Bi3SbS6 (P2_1/m, monoclinic), (10-1) surface
functional: r2SCAN+rVV10
E_surf: 0.3 J m-2

cubic ScN
functional: a fit to the RPA's screening (on r2SCAN's bands)
screening wave vector: 1.47 Å⁻¹

MgFe2O4 (Fd-3m)
functional: HSE
total magnetic moment per atom: 1.4 μB per atom
measured: saturation moment per atom 0.157 μB (spinel)

NdGa3 (P6_3/mmc, hexagonal), (10-12) surface
functional: r²SCAN
E_surf: 1.1 J m-2

Nb6GaSn (Pm-3, cubic), (221) surface
functional: r²SCAN
E_vac − E_F: 3.9 eV

pyrochlore Ca2Sb2O7
functional: r2SCAN+rVV10
volume: 12 Å^3/atom
measured: volume 12.27 Å³/atom (diffraction)

TaNi2 (I4/mmm, tetragonal)
functional: r²SCAN
volume: 13 Å^3/atom
measured: volume 13.11 Å³/atom (diffraction)

PrZnSbO (P4/nmm, tetragonal), (102) surface
functional: r²SCAN
E_surf: 0.6 J m-2

K2Zr(BO3)2 (R-3m)
functional: r²SCAN
modulus of rigidity: 40 GPa
Young's modulus (Y): 103 GPa

Mg7Pt2Au2 (I4/mmm, tetragonal), (110) surface
functional: r²SCAN
E_surf: 0.9 J m-2

Yb2Te5O13 (P-1, triclinic)
functional: HSE
computed minimum vertical gap between the valence and conduction bands: 3.80 eV

Zr10Sn5Bi3 (P-62m, hexagonal)
functional: r2SCAN+rVV10
ΔH_f: -0.6 eV/atom